Computed values

[DFT-PBEsol] RbLiPdF6 [P312], (11-20) surface, 7.9 Å film (remark: doubtful: the gap is so narrow that the bands may be crossed or inverted): calculated band gap Eg = 0.1 eV
[HSE12] MgScGa, slab model of the (110) surface, about 9 Å thick: calculated band gap Eg = 0.5 eV
[DFT-HSE06] LaNi2SbN [Cmcm, no. 63], (100) facet, 3.8 Å film: calculated band gap Eg = 0.0 eV
[HISS] NaGeBiTe3 [P3m1], (11-20) surface, 8.6 Å film: calculated band gap Eg = 1.6 eV
[HISS] SrZnGa2Sn [Imm2, no. 44]: calculated band gap Eg = 0.0 eV
[DFT-HSE06] MnGa2O4 [C2/m, no. 12], (110) facet, 5.7 Å film (remark: not the ground state): calculated band gap Eg = 2.4 eV
[DFT-r2SCAN] V4Ni2P3, slab model of the (010) surface, about 10 Å thick ({10-10} on the underlying hexagonal axes), with W for the outermost V: calculated band gap Eg = 0.0 eV
[HISS] W2Al5 [P4/mbm]: calculated band gap Eg = 0.0 eV
[v2-sregTM] CaC6 [R-3m], (10-10) surface, 6.2 Å film: calculated band gap Eg = 0.0 eV; vs lab value: bulk CaC6 (R-3m): band gap = 0 eV (a metal, no gap)
[HSE12s] K2CeCu2S4 [C2/m]: calculated band gap Eg = 1.5 eV
[DFT-HSE06] ReB2-type RuB2 [P63/mmc, no. 194], (10-10) facet, 10.0 Å film: calculated band gap Eg = 0.0 eV; vs lab value: bulk RuB2 (Pmmn): band gap = 0 eV (a metal, no gap)
[DFT-HSE06] IrRhIn2 [Fm-3m, no. 225], (110) facet, 11.3 Å film: calculated band gap Eg = 0.0 eV
[DFT-HSE06] Sr2ScNbO6 [P21/c, no. 14]: calculated band gap Eg = 4.6 eV
[HSEsol] V3WRu2, slab model of the (010) surface, about 13 Å thick ({110} on the underlying cubic axes): calculated band gap Eg = 0.0 eV
[HISS+SOC] Sr3P2 [P-3m1], (10-10) surface, 8.8 Å film: calculated band gap Eg = 0.5 eV
[DFT-HSE06] Mo2Zn, (10-10) film, about 12 Å thick ({211} on the underlying cubic axes), with Al for the outermost Mo: calculated band gap Eg = 0.0 eV
[HSE06+D3] CaMgP2Te3Se3 [P1]: calculated band gap Eg = 2.3 eV
[DFT-HSE06] Pd2TeSe6 [P-31m, no. 162]: calculated band gap Eg = 0.0 eV
[TASK] SiN2 [Pa-3], (001) surface, 4.4 Å film: calculated band gap Eg = 4.4 eV
[N12-SX] Sr2ZnNAs [P21/m, no. 11], (010) facet, 4.0 Å film: calculated band gap Eg = 1.5 eV
[DFT-HSE06] Y3Ag2Al [P-3m1, no. 164], (10-10) facet, 17.5 Å film: calculated band gap Eg = 0.0 eV
[DFT-HSE06] ordered Sr0.5Ca2.5IrO6 [P1, no. 1] (remark: doubtful: the cells may be in different spin or electronic states, so their differences needn't come from the stated change): calculated band gap Eg = 1.9 eV
[DFT-r2SCAN] Sr2IrGa2 [C2/m, no. 12], (010) facet, 6.5 Å film: calculated band gap Eg = 0.0 eV
[DFT-HSE06] Co2PtNiCu4 [P3m1, no. 156]: calculated band gap Eg = 0.0 eV